Computed values

DFT-PBEsol run on dolomite (CaMgC2O6) finished: average electron effective mass = 2.12 m_0
PET-OMat-S (machine-learned potential) run on LiBGeO4 (space group I-4), +1.6% biaxial strain in the (001) plane finished: average lattice thermal conductivity at 300 K = 14.86 W/m·K, basal-plane (⊥ c) lattice thermal conductivity at T = 300 K = 15.19 W/m·K, lattice thermal conductivity parallel to c (300 K) = 14.19 W/m·K, isotopically pure lattice thermal conductivity κ_pure at 300 K, averaged over x, y and z = 15.37 W/m·K
DFT-r2SCAN run on LaCu2 (space group P6/mmm) finished: DOS near EF (about ±0.2 eV) = 0.585 states/eV per atom, ⟨vF⟩ = 5.694 10⁵ m/s, VRH shear modulus G = 16.89 GPa, Hill-averaged Young's modulus = 47.01 GPa, C11 = 108.7 GPa, C12 = 81.75 GPa
BLYP run on NiCuAl (space group I4mm) finished: ΔHf = -0.3 eV/atom
non-SCC DFTB (tight binding) run on w-BN (space group P63mc), +2% biaxial strain in the (10-10) plane, other dimensions held (remark: without LO-TO splitting) finished: highest-frequency Γ mode without LO–TO splitting = 921 cm^-1 [experiment: unstrained BN (hexagonal, AA' stacking, P63/mmc): highest zone-centre phonon 1366 cm⁻¹ (Raman spectroscopy)]
PET-OMAD-S (machine-learned potential) run on alpha-Ga2O3 finished: incompressibility = 211 GPa [experiment: bulk modulus 220 GPa (powder, synchrotron X-ray diffraction in a diamond-anvil cell)]
DFT-PBE run on rutile RuO2, +3% biaxial strain in the (001) plane finished: calculated electronic band gap = 0.0 eV [experiment: unstrained RuO2 (rutile, P42/mnm): band gap 0 eV (metallic, no gap)]
PBEsol on HSE06 bands with spin–orbit coupling run on AlSb (space group F-43m), +1.5% biaxial strain in the (001) plane finished: 300 K electron mobility averaged over x, y and z = 567.8 cm2/V·s, electron mobility μn (avg. in strained plane, T = 300 K) = 755.0 cm2/V·s, μe at 300 K (⊥ strained plane) = 193.5 cm2/V·s, μh (300 K, directional average) = 896.5 cm2/V·s, ⟨μh⟩ in the strained plane (300 K) = 736.6 cm2/V·s, mobility of holes along the normal to the strained plane at T = 300 K = 1216 cm2/V·s [experiment: unstrained AlSb (F-43m): electron mobility 200 cm²/(V s) (295 K, Hall mobility); unstrained AlSb (zincblende, F-43m): hole mobility 0.04 m²/(V s), or 400 cm²/(V s) (298 K)]